Simulation summary

Pd3V2S8 in P-3m1, trigonal, 2D form, 1 layer by rVV10 → computed band gap Eg 1.71 eV
AuBiTe3 in Cmc21, orthorhombic by PBE0-1/3 → computed band gap Eg 1.44 eV
Mg2AsSb3 in Cmc21 by HSE06 → computed band gap Eg 0.40 eV
V4AgTe8 (001) in F-43m, cubic, 5.4 Å film by HSE06 → computed band gap Eg 0.00 eV
La2Pd3PtAgGa3 in Cm, monoclinic by HSE06 → computed band gap Eg 0.00 eV
Mn2GaGe in I4mm, tetragonal by HSE03 → computed band gap Eg 0.00 eV
La2OS2 in Cmc21, orthorhombic by HSE06 → computed band gap Eg 3.06 eV
ordered Cd0.25Zn0.75O (100) in I-42m, tetragonal, 4.7 Å film by HSEsol → computed band gap Eg 1.10 eV [observed: Cd0.25Zn0.75O (alloy, P63mc): band gap 2.46 eV (film, near-band-edge luminescence)]
PdN2O6 in P21/c, monoclinic by HISS → computed band gap Eg 4.72 eV
Mg2Y4MnCrB2 in I4/mmm, tetragonal by LDA → computed band gap Eg 0.00 eV
VMoN2 (11-20) in P-6m2, hexagonal, 7.0 Å film by HSE06 → computed band gap Eg 0.00 eV
MgInVCl6 (11-20) in P312, trigonal, 9.5 Å film by HSE06 → computed band gap Eg 2.36 eV
Ti6CuNi in P4/mmm, tetragonal by HSE06 → computed band gap Eg 0.00 eV
ordered Hf0.5Ti0.5Ge2 in C2/m, monoclinic by optB88-vdW → computed band gap Eg 0.00 eV
Ti4Ru5Ge in P4/mmm, (101) surface, 11.9 Å film by HSE06 → computed band gap Eg 0.00 eV
CsPbIBr2 (cesium lead iodide dibromide) in Pmn21, orthorhombic by HSE12s → computed band gap Eg 3.53 eV
TaFePt2 in I4/mmm, tetragonal by PBEsol+DMFT → computed band gap Eg 0.00 eV
Co8Au (001) in I4/mmm, tetragonal, 3.5 Å film by r²SCAN → computed band gap Eg 0.00 eV
BaCu2P2 (100) in P4/nmm, tetragonal, 8.5 Å film by HSE06 → computed band gap Eg 0.00 eV
MgZnIn in P-6m2 by HSE06 → computed band gap Eg 0.00 eV
Ba3In2Bi4 in C2/m, (010) surface, 9.8 Å film by optB88-vdW → computed band gap Eg 0.00 eV
BaCaCdAs2 in Cmc21, orthorhombic by GW (G₀W₀@PBEsol) → computed band gap Eg 1.21 eV
SrPdIn4 in P21/m, monoclinic by PBEsol (remark: doubtful: it relaxed to a cell whose proportions differ from the given one's by over 8%) → computed band gap Eg 0.00 eV
VMoTaO6 (101) in P-421m, tetragonal, 8.3 Å film by HSE12 → computed band gap Eg 1.24 eV
YNb2Ru3 (110) in P4/mmm, tetragonal, 4.4 Å film by r²SCAN+SOC → computed band gap Eg 0.00 eV
CaAu4Ag2 in I4/mmm, tetragonal by r²SCAN → computed band gap Eg 0.00 eV
ordered CaAl1.5Ga2.5 in C222, orthorhombic by HSE06 → computed band gap Eg 0.00 eV
SrScCuTe3 in P21/m, monoclinic by HSEsol → computed band gap Eg 0.91 eV
HfCoSi in Pnma, (001) surface, 7.0 Å film by HSE06 → computed band gap Eg 0.00 eV
AgCuAl3 in I4mm, (110) surface, 11.9 Å film by MGGAC → computed band gap Eg 0.00 eV
SrPbTa2O7 in C2 by PBE0 → computed band gap Eg 4.91 eV
Sc4AuGa3 in P4/mmm, (110) surface, 11.8 Å film by HSE06 → computed band gap Eg 0.00 eV